Q: What does r2SCAN+rVV10 give for Ba3Li4As4 [Immm]?
A: The volume is 24 Å3/atom.

Task: estimate the r²SCAN result for FeInB2O6 [R-3].
Answer: density 4.93 g/cm3, energy relative to competing phases 6 meV per atom and cohesive energy (E_coh) 5.82 eV atom⁻¹

Task: estimate the r2SCAN, from the Fermi surface result for ZrCoSi [Pnma].
Answer: ⟨ωp⟩ 1.85 eV

Q: What does the study of a defect (r2SCAN, against HSE06's band edges, with one trapped carrier's self-interaction removed) give for B at the Si position (BSi) in SiO2 [Ibam]?
A: The defect formation energy at mid-gap under the most favorable growth conditions is 0.70 eV and the defect formation energy at mid-gap on the lowest-energy site under the most favorable growth conditions is 0.70 eV.

Q: What does r²SCAN give for the (001) surface of Ba3Ta5O15 [P4/mbm]?
A: The surface energy σ is 1.2 J/m².

Q: What does r²SCAN give for RuTmCe (111) [Pnma]?
A: The vacuum work function is 2.8 eV.

Task: estimate the r²SCAN result for In4Sb3N [P-43m].
Answer: net spin moment 0.0 μB/atom

Task: estimate the r²SCAN result for Mg2ZnTe3 [Cc].
Answer: r2SCAN-calculated ε_inf 5.76

Task: estimate the r²SCAN result for SnPdEr [P-62m].
Answer: density 10.27 g/cm3, energy relative to competing phases -92 meV per atom and Fermi-level density of states 0.34 per eV per atom

Q: What does r²SCAN give for the (310) surface of CaPd4Sb2 [P42/mnm]?
A: The surface energy σ is 1.0 J/m².

Q: What does r2SCAN, against HSE06's band edges give for Ti at the Sn position (TiSn) in Sn2GeSi [I-42d]?
A: The acceptor charge transition level referenced to the VBM is 0.46 eV and the deepest defect level measured from the nearest band edge is 0.13 eV.

Q: What does r²SCAN give for Ni9Ge4B2 (321) [I-42m] (non-spin-polarized)?
A: The surface energy σ is 1.6 J/m².

Q: What does r²SCAN give for TaCrO4 (010) [Cmmm]?
A: The molecular H2 adsorption energy (DFT, r2SCAN) is -0.27 eV.

Q: What does G₀W₀@r2SCAN, before the exciton give for K2UTeO7 [P21/c]?
A: The calculated G0W0 band gap without excitonic effects is 5.27 eV.

Q: What does r²SCAN give for SnGa2MgAs4 (110) [I-42m]?
A: The surface energy σ is 0.7 J/m².

Task: estimate the r²SCAN result for AlNi4Fe3 [I4/mmm].
Answer: elongation of the Wulff shape 1, flatness of the equilibrium crystal shape 1.01, weighted surface energy of the Wulff shape 2.20 J/m², 5 nm particle formation energy -0.010 eV atom⁻¹ and equilibrium morphology sphericity 0.94

Task: estimate the r²SCAN result for Zr6InN4 [Cmcm].
Answer: net spin moment 0.0 μB/atom

Q: What does r²SCAN give for the (10-10) surface of Ti6O2N [P-31m]?
A: The surface energy σ is 2.1 J/m².

Q: What does r²SCAN give for AgOsGd2 [Fm-3m]?
A: The maximum magnetic moment on an individual atom is 7.15 μB, the saturation magnetisation μ_0M_s is 1.93 T, the absolute value of the spin polarization at EF is 20 % and the energy gain of the FM state over the most stable alternative spin configuration is 21 meV per magnetic atom.

Task: estimate the r2SCAN+rVV10 result for ZnHg2TeSe2 [Cmc21].
Answer: net spin moment 0.0 μB/atom

Task: estimate the r2SCAN+rVV10 result for AlInCu2Se3S (100) [P1].
Answer: electron affinity (semilocal DFT) 4.47 eV and ionisation potential from a semi-local functional 5.29 eV

Task: estimate the r2SCAN+rVV10 result for a neutral Zn vacancy in Th2AgZnSi2 [P-6m2] (Zn-rich).
Answer: defect formation energy 1.5 eV

Task: estimate the r²SCAN result for Nb4Sr3O12 (310) [Im-3m].
Answer: surface energy σ 1.3 J/m²

Task: estimate the HSE result for CuNaTe [P4/nmm].
Answer: volume 23 Å3/atom
In experiments on CuNaTe (P4/nmm), the volume is 22.73 Å³/atom (diffraction).

Task: estimate the HSE result for ThCaBr6 [Pmma].
Answer: calculated min. direct gap 3.26 eV

Q: What does r²SCAN give for GaInTe [P3m1]?
A: The density is 6.28 g/cm3, the energy relative to competing phases is 134 meV per atom, the cohesive energy (E_coh) is 2.69 eV atom⁻¹ and the Fermi-level density of states is 0.29 per eV per atom.

Task: estimate the r2SCAN+rVV10 result for CdSr2TeO6 [Fm-3m].
Answer: bulk modulus K 138 GPa

Task: estimate the r²SCAN result for the neutral O vacancy (VO) in LiNbO3-type TiMgO3 [R3c].
Answer: total magnetic moment change ΔM upon vacancy formation 0.00 μB

Q: What does the study of adsorption in BEEF-vdW (on RPBE's structures) give for the (001) surface of Sc5Sb4Se [I4/m] (slab: large)?
A: The σ_BEEF-vdW(ΔE_ads(O)) is 0.35 eV.

Task: estimate the r2SCAN+rVV10 result for Pr3Si6N11 [P4bm].
Answer: formation energy from the elements -1.6 eV atom⁻¹

Task: estimate the r²SCAN result for Er2Rh9B6 [P6/mmm] (remark: 4f moments left out).
Answer: net spin moment 0.0 μB/atom

Q: What does r2SCAN+rVV10 give for CoHo3O6 [Cmc21]?
A: The formation energy from the elements is -3.3 eV atom⁻¹.